DFT results

| Compound | Symmetry | Case | Theory | Remark | Result | expt. |
|---|---|---|---|---|---|---|
| GaTiTaO6(110) | #102 | - | r2SCAN | - | ionization energy 7.9 eV | - |
| MnCoP(100) | #62 | - | r2SCAN | - | work function 3.6 eV | - |
| La5Ni6 | #65 | - | r2SCAN | - | intrinsic resistivity at 300 K 83 uOhm cm | - |
| Li2MgO2 | #164 | - | r2SCAN | - | E_form -2.4 eV/atom | - |
| Ca2BiF | #63 | temperature: 300 | derived from AMSET without the carriers' screening of phonons (r²SCAN's bands fitted to HSE06's, with spin-orbit coupling), and from the phonons' Boltzmann equation (r²SCAN) | - | peak n-type ZT at 900 K with the lattice thermal conductivity scaled from 300 K 0.41 | - |
| rhombohedral BaTiO3 | R3m | - | r2SCAN | - | net magnetic moment μ 0.0 μB per atom | - |
| TaNb4C4 | I4/m | - | r2SCAN | - | K0 262 GPa | - |
| pyrite-type CdS2 | #205 | - | HSE06 | - | calculated lowest direct bandgap 2.50 eV | - |
| Sb4Te3(10-14) | #166 | - | r²SCAN+rVV10 | - | surface formation energy 0.5 J m⁻² | - |
| Nb3Al2 | #127 | - | r²SCAN+rVV10 | - | elastic shear modulus 106 GPa; E 263 GPa | - |
| zinc-blende ZnSe | F-43m | - | a fit to the RPA's screening (on r²SCAN's bands) | - | range-separation parameter μ 1.23 Å⁻¹ | - |
| SrMg2N2 | #164 | - | the Bethe-Salpeter equation for an X-ray absorption spectrum (on r²SCAN's bands) | - | BSE-calculated cross-section σ at the first peak of the nitrogen K-edge NEXAFS spectrum 2.21 Mb | - |
| TiSnO4 | #65 | - | r2SCAN | - | crystal density 5.67 g cm⁻³; formation energy ΔEcp relative to the most competing phases 25 meV atom⁻¹; cohesive energy per atom 5.79 eV/atom | - |
| Ag2Ga2SeS3 | #5 | - | a thermal average over PBEsol's bands (fitted to HSE06's, with spin-orbit coupling) | - | electron conductivity effective mass (HSE06) 0.186 m_e; hole conductivity effective mass (HSE06 bands) 0.808 m_e | - |
| Sc4Bi3Se | #65 | - | r2SCAN | - | ratio of the second-largest to the largest principal plasma energy 0.97; planar-surface αs 57 %; daylight transmittance at a film thickness of 10 nm 32 %; plasmonic FOM (−Re ε/Im ε) at 633 nm 0.00; reflectivity at 633 nm 41 %; polarised reflectance contrast ΔR at 633 nm 2 points | - |
| Rb6Si10O23(011) | #38 | - | r2SCAN | may be polar | surface formation energy 1.2 J m⁻² | - |
| Sc5Ti3N8 | R-3m | - | r2SCAN | - | r2SCAN resistivity of a square wire of width 8 nm at 300 K, including any spin-orbit correction 31.9 uOhm cm; electron Drude lifetime τD at T = 300 K from r2SCAN, with spin–orbit correction if any 11.2 fs; phonon contribution to the resistivity at 77 K from Ziman's formula with the r2SCAN functional and any spin-orbit coupling (SOC) correction 0.78 uOhm cm; Drude plasma energy at the r2SCAN level, with any correction for the spin-orbit interaction 5.25 eV; relative temperature coefficient of the electron-phonon resistivity, d(ln ρ)/dT, at 300 K 0.491 % per K; resistivity along the most resistive direction divided by that along the least resistive (r²SCAN, any spin-orbit correction included) 1.03 | - |
| GeSi7 | #215 | - | HSE06, on the structure from r²SCAN | - | high-frequency dielectric constant (HSE06) 11.48 | - |
| double perovskite Ca2FeMoO6(10-1) | - | - | r2SCAN | - | surface formation energy 1.1 J m⁻² | - |
| Bi10Te3 | #166 | - | r²SCAN+rVV10 | - | net magnetic moment μ 0.0 μB per atom | - |
| SrCaYBiO6 | #2 | - | r2SCAN | - | volume 14 Å³/atom | - |
| KNaTiO3 | #15 | - | r²SCAN+rVV10 | - | κ_lat along the a axis at 300 K from the phonon Boltzmann equation in r2SCAN 3.62 W/m·K; lattice thermal cond. κ_latt ∥ b (T = 300 K, r2SCAN, Boltzmann eq.) 3.28 W/m·K; lattice thermal conductivity κL in the c direction at 300 K from the phonon BTE with the r2SCAN functional 6.55 W/m·K; r2SCAN BTE mean free path Λ50 at 50% thermal conductivity accumulation at 300 K 14.1 nm; mean κ_lat at 300 K with no phonon–isotope scattering (r2SCAN phonon BTE) 4.44 W/m·K; four-phonon scattering fraction for heat-carrying modes at 300 K from the Boltzmann transport equation with r2SCAN 13.0 % | - |
| Tb2Co3Ge5(010) | #72 | - | PBEsol | - | surface formation energy 1.3 J m⁻² | - |
| α-ThC2 | C2/c | - | r2SCAN | - | phonon-limited resistivity at 300 K along the most conductive direction (r2SCAN) 7.84 uOhm cm | - |
| AgCd2InS4 | I-42m | - | r²SCAN+rVV10 | - | E_form -0.7 eV/atom | - |
| ZnInAsSe | #160 | - | HSE06+D3 | - | net magnetic moment μ 0.0 μB per atom | - |
| LiTiSe2 | #164 | - | LDA | - | elastic shear modulus 47 GPa; E 114 GPa | - |
| BiPS4 | #73 | - | HSE06 | - | calculated lowest direct bandgap 2.29 eV | - |
| Sr2CuGa7 | #99 | - | r2SCAN | - | volume 20 Å³/atom | - |
| Zr2Se3 | #12 | - | r2SCAN | - | E_form -1.6 eV/atom | - |
| post-perovskite CaPtO3 | - | - | HSE06 | - | volume 11 Å³/atom | volume 11.40 Å³/atom (diffraction) |
| Fe4Pt5 | #139 | - | r²SCAN+DMFT at 600 K with a fixed double counting, paramagnetic, with an assumed rate for phonons | - | dc resistivity ρ at T = 600 K (DMFT) 79 uOhm cm; thermoelectric power calculated within DMFT at 600 K -11.4 μV/K | - |